DFT results

At the SOGGA level, CuAuAg4 (C2/m, monoclinic) shows a cell volume per atom of 15.6 Å³ per atom.
At the PBEsol level, Mg2Zn3Se4Te (Imm2) (at 6 GPa) shows a cell volume per atom of 22.8 Å³ per atom.
At the r2SCAN level, CrTiSi3C5 (P3m1) (-0.5% biaxial strain in the (0001) plane) shows a cell volume per atom of 11.0 Å³ per atom.
At the PBEsol level, In3Al2Sb2As3 (R3m, rhombohedral) (-1% axial strain in the [1-100] direction) shows a cell volume per atom of 28.4 Å³ per atom.
At the PBEsol level, Y6Sb3TeSe2 (C2/m, monoclinic) shows a cell volume per atom of 26.8 Å³ per atom.
At the GFN1-xTB (tight binding) level, Ti3NbCN3 (P4/mmm) shows a cell volume per atom of 8.8 Å³ per atom.
According to HSE06+D3(BJ), SnS2 (R-3m, rhombohedral) ((0001) plane strained biaxially by -0.8%) has a cell volume per atom of 21.6 Å³ per atom.
According to OFR2, Ga2AlPAs2 (P3m1, trigonal) ((0001) plane strained biaxially by +1.5%) has a cell volume per atom of 22.2 Å³ per atom.
According to PBEsol+D3, Cd2Zn4SeS5 (P1) (+1% uniaxial strain along [001]) has a cell volume per atom of 20.8 Å³ per atom.
According to HSE06, K2S2O5 (P21/m) has a cell volume per atom of 18.2 Å³ per atom. Measurements on it find a volume of 17.50 Å³/atom (diffraction).
According to r2SCAN, Mo4CuPt3 (Amm2, orthorhombic) has a cell volume per atom of 14.8 Å³ per atom.
At the PET-OMat-S (machine-learned potential) level, InAlN2 (R3m, rhombohedral) ((10-10) plane strained biaxially by +0.8%) shows a cell volume per atom of 13.4 Å³ per atom.
According to LDA+SOC, HfO2 (P4_2/nmc, tetragonal) ((110) plane strained biaxially by -1.5%) has a cell volume per atom of 10.3 Å³ per atom. In experiments on unstrained HfO2 (P21/c), the volume is 11.53 Å³/atom (diffraction).
At the MACE-MPA-0 (machine-learned potential) level, MgInZr8Ag2 (I4/mmm, tetragonal) shows a cell volume per atom of 22.0 Å³ per atom.
At the PBEsol level, HgZn3S2Se2 (Amm2, orthorhombic) shows a cell volume per atom of 22.2 Å³ per atom.
According to LDA, Zr2In (I4/mmm, tetragonal) has a cell volume per atom of 21.3 Å³ per atom.
At the SevenNet-l3i5 (machine-learned potential) level, LaCu2BiO2Te2 (P4mm, tetragonal) shows a cell volume per atom of 20.5 Å³ per atom.
At the LAK level, YAuSe2 (R-3m, rhombohedral) shows a cell volume per atom of 31.4 Å³ per atom.
According to PBEsol, YZrLi2 (Fm-3m, cubic) has a cell volume per atom of 21.4 Å³ per atom.
At the PET-MAD-S 1.6 (machine-learned potential) level, RuPt3 (Cmmm) shows a cell volume per atom of 14.8 Å³ per atom.
At the HSE06 level, YbNi4Cd (F-43m, cubic) ((111) plane strained biaxially by -3%) shows a cell volume per atom of 13.7 Å³ per atom.
At the r2SCAN level, Ag2PbSnS2Se2 (C2, monoclinic) shows a cell volume per atom of 26.2 Å³ per atom.
According to PET-OMAD-S (machine-learned potential), In5GaS8 (I-4, tetragonal) (-2% axial strain in the [110] direction) (remark: doubtful: this method may have relaxed the cell to another structure than the given one) has a cell volume per atom of 22.9 Å³ per atom.
According to optPBE-vdW, Mg3Pt4Zn (I4/mmm, tetragonal) has a cell volume per atom of 15.6 Å³ per atom.
According to HISS, CdMg2S2Se (R3m) (at 2 GPa) has a cell volume per atom of 23.7 Å³ per atom.
According to SevenNet-l3i5 (machine-learned potential), ceria (CeO2) (Fm-3m) (-3% biaxial strain in the (110) plane) has a cell volume per atom of 13.2 Å³ per atom. In the lab, unstrained CeO2 (Fm-3m) shows a volume of 13.19 Å³/atom (295 K, diffraction).
According to HSE06, Cs2CaCl4 (I4/mmm) has a cell volume per atom of 36.4 Å³ per atom.
At the PBEsol level, ScPdAuSn (F-43m, cubic) shows a cell volume per atom of 18.0 Å³ per atom.
At the SevenNet-l3i5+D3(BJ) (machine-learned potential) level, K2Na2SiO4 (C2/m, monoclinic) shows a cell volume per atom of 13.2 Å³ per atom.
At the r2SCAN level, Sc3InN4 (Pmmm, orthorhombic) shows a cell volume per atom of 11.8 Å³ per atom.
According to LDA, Sc3Mn2Zn (P4/mmm, tetragonal) has a cell volume per atom of 15.7 Å³ per atom.
According to LDA, ScRhCuSi (F-43m) has a cell volume per atom of 13.7 Å³ per atom.